DFT results

Compound & Space group & Case & Functional & Remark & top zone-centre optical mode [cm-1] & experiment \\
\hline
PbZn & Pmma & - & BLYP & without LO-TO splitting & 184 & - \\
Zn$_2$STe & P3m1 & at 1.5 GPa & PBE & without LO-TO splitting & 291 & - \\
WHfSiC & Pmmm & - & PBE & without LO-TO splitting & 480 & - \\
Ni$_2$MnP & Fm-3m & - & PBE & without LO-TO splitting & 239 & - \\
body-centered cubic silver(I) phosphate & - & - & MACE-MPA-0 (machine-learned potential) & without LO-TO splitting & 905 & - \\
δ-tungsten mononitride & P-6m2 & - & PBE & without LO-TO splitting & 460 & - \\
AlGa$_2$YAs$_4$ & Pm & - & MACE-MPA-0 (machine-learned potential) & without LO-TO splitting & 340 & - \\
Al$_3$PAs$_2$ & P3m1 & - & PET-OMat-S (machine-learned potential) & without LO-TO splitting & 419 & - \\
GaScAs$_2$O$_8$ & P-4 & - & PBEsol & without LO-TO splitting & 935 & - \\
Al$_4$P$_3$As & R3m & - & PBEsol & without LO-TO splitting & 454 & - \\
rock-salt TiN & Fm-3m & -0.5% uniaxial strain along [001] & r2SCAN & without LO-TO splitting & 535 & - \\
B20 cobalt monosilicide & P2$_1$3 & +1% uniaxial strain along [001] & GFN1-xTB (tight binding) & without LO-TO splitting & 410 & unstrained CoSi (P213): highest zone-centre phonon = 420 cm⁻¹ (single crystal, infrared reflectivity) \\
VTaC2 & P4/mmm & - & r2SCAN & without LO-TO splitting & 687 & - \\
SnSi7 & R3 & - & PET-MAD-S 1.6 (machine-learned potential) & without LO-TO splitting & 468 & - \\
Zr2N2S & P-3m1 & +2.4% biaxial strain in the (11-20) plane, other dimensions held & PBEsol & without LO-TO splitting & 560 & - \\
LiInO2 & R-3m & +0.75% uniaxial strain along [0001] & PET-OMAD-S (machine-learned potential) & without LO-TO splitting & 470 & - \\